First-principles data

crystal	space group	system	functional	remark	ΔE$_{f}$ [eV/atom]	experiment
Cs3HI2	P4/mmm	-	PET-OMat-S+D3(BJ) (machine-learned potential)	-	-1.17	-
Mn$_{17}$Sm$_{2}$C$_{2}$	C2/m	-	PBE	-	-0.04	-
SiO$_{2}$ (silicon(IV) oxide)	C222$_{1}$	-	LDA	-	-3.14	SiO2 (α-tridymite): formation enthalpy -909.06 kJ/mol (298 K)
W$_{3}$Hf$_{2}$N$_{5}$	I4/mmm	-	rSCAN	-	-0.77	-
BiSnSbSe$_{4}$	R3m	-	rev-vdW-DF2	-	-0.35	-
InAl7N8	P3m1	-	LAK	doubtful: it includes the strain energy of another functional's geometry	-1.37	-
PbSi$_{7}$C$_{8}$	P3m1	-	LDA	doubtful: it includes the strain energy of another functional's geometry	0.08	-
Fe$_{6}$NdTe$_{8}$	R$\bar{3}$	-	PBE	-	-0.42	-
Co$_{7}$Mn	Pmm2	-	PBE	doubtful	0.03	-
Co$_{2}$RhTa	P4/mmm	-	PBEsol	-	-0.36	-
Rh2O3(III)-type diindium trioxide	-	-	optB88-vdW	doubtful: it includes the strain energy of another functional's geometry	-1.78	In2O3 (Ia-3): formation enthalpy -925.8 kJ/mol (298 K, Kubaschewski thermochemical tables)
Ga$_{2}$Hg$_{2}$SSe$_{3}$	-	two-dimensional crystal	PBE+D3(BJ)	doubtful: it includes the strain energy of another functional's geometry	-0.05	-
ordered AlSb$_{0.25}$As$_{0.75}$	P$\bar{4}$3m	-	PET-OMat-S (machine-learned potential)	-	-0.37	-
Pb$_{2}$ZrTiO$_{6}$ (lead zirconate titanate 50/50)	Amm2	-	MACE-MPA-0+D3(BJ) (machine-learned potential)	-	-2.57	-
ordered Ta$_{0.5}$Nb$_{0.5}$N	P$\bar{6}$m2	P$\bar{6}$m2 chemical order, 62% hetero-pairs	PET-MAD-S 1.6 (machine-learned potential)	-	-1.37	-
Zn$_{3}$AuSbO$_{6}$	R$\bar{3}$c	-	PBEsol	-	-0.98	-